Simulation summary

Crystal; Space group; Case; Theory; Result; experiment
Ni5Sn; Cmmm; ε_biax = +3% in the (001) plane, all other strains zero; PBEsol; "density of states within about 0.2 eV of the Fermi energy 1.573 states/eV per atom; total energy per atom referenced to zero strain 25.56 meV atom⁻¹; mean in-plane normal stress in the tension-positive convention 10.87 GPa"; -
AlB2-type CrB2; P6/mmm; -; LDA; "density of states within about 0.2 eV of the Fermi energy 0.851 states/eV per atom; mean carrier speed at the Fermi energy 2.642 10⁵ m/s; spin polarization P close to the Fermi level 48.23 %; largest atomic spin magnetic moment 0.692 Bohr magnetons"; ordered moment 0.5 μB (hexagonal C32 (AlB2-type), single crystal, for Cr, neutron scattering)
WAl5; R32; ε_biax = +2% in the (10-10) plane, all other strains zero; PBEsol; "density of states within about 0.2 eV of the Fermi energy 0.277 states/eV per atom; total energy per atom referenced to zero strain 11.90 meV atom⁻¹; mean in-plane normal stress in the tension-positive convention 6.171 GPa"; -
Mg2ScAg; I4/mmm; -; v2-sregTM; density of states within about 0.2 eV of the Fermi energy 0.534 states/eV per atom; -
Au2In2Sb; P-3m1; +2% equibiaxial strain in (0001); PBEsol+D3; density of states within about 0.2 eV of the Fermi energy 0.415 states/eV per atom; -
La3IrNi2Pb3; P-62m; -2.25% biaxial strain in the (0001) plane; r2SCAN-L; density of states within about 0.2 eV of the Fermi energy 0.508 states/eV per atom; -
Hf2MoCd; P4/mmm; -; HSE12s; "density of states within about 0.2 eV of the Fermi energy 0.533 states/eV per atom; mean carrier speed at the Fermi energy 4.573 10⁵ m/s"; -
Nb5MnRh4; P4/mmm; -; PBEsol; density of states within about 0.2 eV of the Fermi energy 0.828 states/eV per atom; -